First-principles data

## LaCdGa (space group P63/mmc)
r2SCAN meta-GGA results
mean density of states in a window of roughly ±0.2 eV centred on E<sub>F</sub>: 0.537 states/eV per atom

## Sn<sub>3</sub>WSe<sub>8</sub> (space group No. 166)
rev-vdW-DF2 results
remark: doubtful: the average over energy may be far from the value at the Fermi level itself, and can even change the other way
mean density of states in a window of roughly ±0.4 eV centred on E<sub>F</sub>: 0.533 states/eV per atom

## pyrite IrO<sub>2</sub>
DFT (PBEsol) results
average volume per atom: 9.7 Å³ per atom
measured: IrO2 (P42/mnm): volume 10.68 Å³/atom (diffraction)

## NiGaF<sub>6</sub> (space group No. 148), no spin
DFT-LDA results
remark: doubtful: it includes the strain energy of another functional's geometry
energy with respect to the ferromagnetically initialized state: 183.4 meV per Ni atom